Calculated properties

revTPSS predicts that an isolated sheet of GeSb2S4 (remark: doubtful: the gap is so narrow that the bands may be crossed or inverted) has a theoretical smallest direct gap of 0.346 eV.
LDA gives AgGeF6 (P-1) (remark: doubtful; without LO-TO splitting) a highest zone-center phonon of 590 cm⁻¹.
PBEsol predicts that ordered In0.5Al1.5O3 (R3) ((0001) biaxial strain, ε = +1%) has an energy relative to the unstrained cell of 2.679 meV/atom and a mean in-plane stress, positive in tension of 4.815 GPa.
In the lab, Zn2MgO3 (alloy, P63mc) shows a band gap of 3.99 eV (film, optical transmission). PBE0 predicts that Zn2MgO3 (P63mc) has a theoretical smallest direct gap of 3.701 eV.
r2SCAN predicts that Si2GeO6 (C222) ((001) biaxial strain, ε = +2%) has a theoretical band gap of 5.3 eV.
HSE06 predicts that an isolated sheet of HfSeTe (in-plane strain: +1.2%, biaxial) has a theoretical smallest direct gap of 0.464 eV.
PET-OMat-S (machine-learned potential) predicts that HfCdO2Se (P4/mmm) has an elastic constant C44 of 20.38 GPa, a Poisson's ratio (Hill average) of 0.284, a longitudinal speed of sound in a polycrystal of 4.764 km/s, a transverse speed of sound in a polycrystal of 2.616 km/s and an elastic Debye temperature of 329.3 K.
PBEsol gives BaSrZrTiO6 (F-43m) an electron effective mass of 0.57 electron masses.
LDA (VWN) predicts that ZrSeTe (P3m1) (on the lattice of PtSeTe) has a mean Fermi velocity of 4.124 10⁵ m/s.
SevenNet-l3i5 (machine-learned potential) predicts that Pt2Si (Fm-3m) has a lowest optical phonon at the zone centre (negative if imaginary) of 127.4 cm⁻¹.
Measurements on unstrained InPS4 (I-4) find a band gap of 3.44 eV. HSE06@PBE predicts that InPS4 (I-4) (+1.5% equibiaxial strain in (100), other strain components zero) has a theoretical smallest direct gap of 3.527 eV.
r2SCAN gives ordered Cd0.5Hg0.5Se (P3m1) ((0001) biaxial strain, ε = -1%) a lattice constant a of 4.319 Å, a lattice constant c of 7.180 Å, a density of 6.741 g/cm³, a mean distance to the nearest neighbour of 2.657 Å, a shortest distance from Se to its first shell of neighbours of 2.649 Å and a longest distance from Se to its first shell of neighbours of 2.675 Å.
PBEsol predicts that Cs5RbF6 (P-3m1) has a static dielectric constant of 9.
PBE gives ordered WGe0.5Si1.5 (I41md) (+2% strain applied along the [001] axis) a density of states within about 0.4 eV of the Fermi level of 0.181 states/eV per atom.
r2SCAN+rVV10 predicts that Sc2Ru2AsP (P-6) has a density of states within about 0.4 eV of the Fermi level of 0.346 states/eV per atom.
PBE+D3 gives ordered AlP0.5Sb0.5 (P-4m2) (-2.4% strain applied along the [100] axis) (remark: without LO-TO splitting) a highest zone-center phonon of 395 cm⁻¹.
PBE gives T-La2CuO4 (I4/mmm) (+1% biaxial strain in the (001) plane) an energy relative to the unstrained cell of 1.755 meV/atom and a mean in-plane stress, positive in tension of 2.223 GPa.
When ZrN (Fm-3m) is measured, the volume is 11.99 Å³/atom (diffraction). PBEsol gives rock-salt ZrN (Fm-3m) a volume of 12 Å³ per atom.
PBEsol gives ordered Mg0.25Zn0.75O (Cm) (uniaxial ε_[001] = +1%, ε⊥ = 0) a hole mass (harmonic mean over directions) of 0.610 m_e, an energy relative to the unstrained cell of 0.598 meV/atom and a uniaxial stress, positive in tension of 1.951 GPa.
PBE+D3(BJ) gives ordered In0.5Ga0.5AlS3 (R3) an electron effective mass of 0.13 electron masses.
r2SCAN predicts that tetragonal ZrSrO3 has a hole mass (harmonic mean over directions) of 2.294 m_e.
LDA gives BaMgGe (F-43m) (remark: without LO-TO splitting) a highest zone-center phonon of 180 cm⁻¹.
HSE06@PBE gives ordered W0.25Mo0.75SSe (P3m1) a theoretical smallest direct gap of 1.183 eV.
PBE+D3(BJ) predicts that AuLi2F5 (Cmcm) has a theoretical band gap of 1.3 eV.
PBE predicts that SnZnN2 (F-43m) has a volume of 14 Å³ per atom.
PBE gives a sheet of CuCl an ionization energy of 5.4 eV.
LDA predicts that Ni5Pt4Fe2Mn (Pmm2) ((100) biaxial strain, ε = +2%) has a magnetic moment of 1.1 μB per atom.
MS2 gives V3Ta2Si (P63/mmc) (remark: doubtful: it includes the strain energy of another functional's geometry) a formation energy of -0.3 eV per atom.
PET-OMAD-S+D3(BJ) (machine-learned potential) predicts that W2Se3Te (P-3m1) (P-3m1 order with 6% unlike pairs) has an energy relative to the P3m1 order with 6% unlike pairs of 3.779 meV/atom.
Experiment gives unstrained ScN (Fm-3m) a volume of 10.94 Å³/atom (diffraction). RPBE predicts that B1 ScN (-2.4% strain applied along the [110] axis) has a volume of 12 Å³ per atom.
r2SCAN predicts that SnInAg9Au (P4mm) (-2% strain applied along the [001] axis) has a density of states within about 0.4 eV of the Fermi level of 0.276 states/eV per atom, an energy relative to the unstrained cell of 1.700 meV/atom and a uniaxial stress, positive in tension of -1.237 GPa.
PBE predicts that GaAs (uniaxial ε_[111] = +2%, ε⊥ = 0) has a lowest optical phonon at the zone centre (negative if imaginary) of 245.4 cm⁻¹.